Within GGA-PBEsol, wurtzite ZnO in P63mc (+2% biaxial strain in the (0001) plane) is found to have a c13 of 101.4 GPa, a c33 of 178.1 GPa, a c44 of 39.12 GPa, a strain energy of 5.281 meV atom⁻¹, a half-trace of the in-plane stress tensor (compression negative) of 4.123 GPa and a Poisson's ratio (Hill) of 0.362. Measurements on unstrained ZnO (P63mc) find a C44 of 42.47 GPa (single crystal, 300 K). Measurements on unstrained ZnO (wurtzite, P63mc) find a C33 of 209.5 GPa (298 K) and a Poisson's ratio of 0.353 (Voigt average from measured single-crystal stiffnesses). Measurements on unstrained ZnO (zincite, P63mc) find a C13 of 104 GPa (single crystal, 298 K).
NaCaAs in P4/nmm was studied in PET-OMAD-S+D3(BJ) (machine-learned potential) (remark: without LO-TO splitting), where its highest-frequency Γ mode without LO–TO splitting equals 254 cm^-1.